Experimentally, Ir (Fm-3m) at ambient pressure has a volume of 14.15 Å³/atom (diffraction). According to optB88-vdW, fcc Ir (Fm-3m) (at 2.5 GPa) has a cell volume per atom of 14.4 A^3/atom.
According to r²SCAN, RhTa<sub>3</sub> (Pm-3m, cubic) has a D(E) averaged from about 0.2 eV below to about 0.2 eV above E<sub>F</sub> of 1.054 states/eV per atom and an average Fermi velocity of 3.887 10⁵ m/s.